Computed values

Task: estimate the r²SCAN+rVV10 result for GeSSnTe (space group R3m) (remark: doubtful: the gap is so narrow that the bands may be inverted).
Answer: me* 0.12 m0

As measured, BaO3Zr (Pm-3m) has a volume of 14.73 Å³/atom (diffraction).
Q: What does r²SCAN+D3(BJ)-ATM give for BaO3Zr (space group I4/mcm)?
A: The atomic volume is 14.8 A^3/atom.

Task: estimate the PBE+D3(BJ) result for Bi2SSeTe (space group R3m).
Answer: unit cell dimension a 4.171 Å, lattice constant c 28.66 Å, calculated density 7.572 g cm⁻³, mean nearest-neighbour distance 2.948 Å and avg. interlayer spacing 9.555 Å

Task: estimate the PBE+D3(BJ) result for Si substituting for Ga (site 4 of 4) in Ga4TeSeS2 (space group P3m1) (1 in 16).
Answer: unit cell dimension a 3.784 Å, lattice constant c 15.80 Å, ⟨d⟩ from the doped site to its 4 NNs 2.289 Å and per-atom volume change ΔV/V0 -0.467 %

Experimentally, OZn (P63mc) has a volume of 11.80 Å³/atom (diffraction).
Task: estimate the PBEsol+D3 result for B1 OZn.
Answer: atomic volume 9.6 A^3/atom

Q: What does rVV10 give for an ultrathin sheet of As2PbSe2Te2 (space group R-3m) (number of layers: 2)?
A: The E_vac − E_VBM is 5.11 eV.

Q: What does DFT-LDA give for Au2Cu2InSn3 (space group P3m1)?
A: The N(E) within ~0.4 eV of EF is 0.315 states/eV per atom.

Q: What does DFT (PBEsol) give for niobium on a lattice site (Nb(Ta)) in Ta (space group Im-3m) (1/32 substitution)?
A: The N(E) within ~0.4 eV of EF is 1.256 states/eV per atom.

Task: estimate the PBEsol+D3(BJ) result for the (11-20) surface plane of Al2As2GaP (space group P3m1) (4.0 Å thick film).
Answer: E_vac − E_VBM 5.68 eV

Task: estimate the DFT (PBE) result for P substituting for As (site 1 of 2) in Cu8SbAs3 (space group Amm2) (1 in 6).
Answer: unit cell dimension a 3.851 Å, cell length b 7.744 Å, lattice constant c 11.99 Å, ⟨d⟩ from the doped site to its 9 NNs 2.556 Å and per-atom volume change ΔV/V0 -0.864 %

Q: What does PBE+D3(BJ) give for an ultrathin sheet of ClY (space group R-3m) (number of layers: 2)?
A: The cleaving energy is 0.24 J m-2.

Task: estimate the PW91 result for the (11-20) surface of AgAl (space group R-3m) (5.9 Å film).
Answer: N(E) within ~0.2 eV of EF 0.316 states/eV per atom

Q: What does SevenNet-0 (machine-learned potential) give for O4SiSn (space group Pmmm)?
A: The heat of formation is -1.93 eV/atom.

Q: What does r2SCAN meta-GGA give for the (11-20) surface of TaWMoP3 (space group P3m1) (8.1 Å film)?
A: The work function Φ is 4.47 eV.

Q: What does revPBE give for a neutral scandium-site vacancy (V(Sc)) (site 1 of 2) in GaInN6Sc4 (space group C2/m) (vs. pure elements, 24 atoms/cell) (remark: doubtful: it includes the strain energy of another functional's geometry)?
A: The E_form is 8.64 eV.

As measured, MoSSe (Janus 1H monolayer, P3m1) has an optical gap of 1.75 eV (monolayer, 77 K, photoluminescence).
Q: What does HSE06 hybrid DFT give for 3R-MoSSe (space group R3m)?
A: The calculated energy band gap is 1.21 eV.

Task: estimate the r²SCAN+D3(BJ) result for S4TaW (space group P-6m2).
Answer: unit cell dimension a 3.245 Å and lattice constant c 12.29 Å

Task: estimate the HSE06@PBE result for the (11-20) surface plane of AsI2KSr2 (space group P-6m2) (4.5 Å thick film).
Answer: CBM depth below vacuum 2.10 eV

Q: What does DFT (PBEsol) give for Mo3Ti2 (space group C2/m)?
A: The N(E) within ~0.2 eV of EF is 1.023 states/eV per atom.

Q: What does DFT (PBEsol) give for a neutral magnesium-site vacancy (V(Mg)) in AgMgSb (space group I-4m2) (in-plane strain: +1.2% biaxial, plane: (001), cell size: 24 atoms, μi = μi(pure element))?
A: The E_form is 1.00 eV.

Q: What does DFT-LDA give for Ag3Au (space group R-3m) (remark: doubtful: it includes the strain energy of another functional's geometry)?
A: The heat of formation is -0.02 eV/atom.

Task: estimate the rVV10 result for a sheet of PbBr2 (space group R-3m) (3 layers).
Answer: CBM depth below vacuum 4.55 eV

Task: estimate the PBE+D4 result for an arsenic-for-sulfur substitution (As(S)) (site 5 of 5) in Cd6S5Se (space group P3m1) (x_As = 20%) (remark: doubtful).
Answer: net spin magnetisation per cell 0.168 μ_B and largest local magnetic moment (spin contribution) 0.066 μ_B

Task: estimate the DFT (PBE) result for an ultrathin sheet of PbTe3Ti (space group R3m) (1L) (remark: doubtful).
Answer: work function Φ 4.24 eV